{"compound": "hexagonal Cr2AlB", "space_group": "P6_3/mmc, #194", "method": "mBEEF", "average volume per atom [Å³/atom]": 11.1}
{"compound": "trigonal CaBe2As2", "space_group": "P-3m1, #164", "method": "PET-MAD-S 1.6 (machine-learned potential)", "average volume per atom [Å³/atom]": 17.7}
{"compound": "tetragonal CaMoS4", "space_group": "I4_1/a, #88", "method": "LDA", "average volume per atom [Å³/atom]": 22.2}
{"compound": "LaCuS2", "space_group": "P3m1", "method": "GGA-PBEsol", "average volume per atom [Å³/atom]": 21.8, "measured": "LaCuS2 (P21/c): volume 20.70 Å³/atom (diffraction)"}
{"compound": "Pd2InGaSn2", "space_group": "P-4m2", "method": "AM05", "average volume per atom [Å³/atom]": 20.8}
{"compound": "tetragonal ordered Sc0.5In0.5N", "space_group": "P-4m2, #115", "method": "SevenNet-l3i5 (machine-learned potential)", "average volume per atom [Å³/atom]": 15.2}
{"compound": "trigonal Al6As5Sb", "space_group": "P3m1, #156", "system": "-3% (0001) biaxial strain", "method": "GGA-PBEsol", "average volume per atom [Å³/atom]": 22.9}
{"compound": "cubic Fe2Ni", "space_group": "Fd-3m, #227", "method": "r²SCAN", "remark": "doubtful", "average volume per atom [Å³/atom]": 12.0}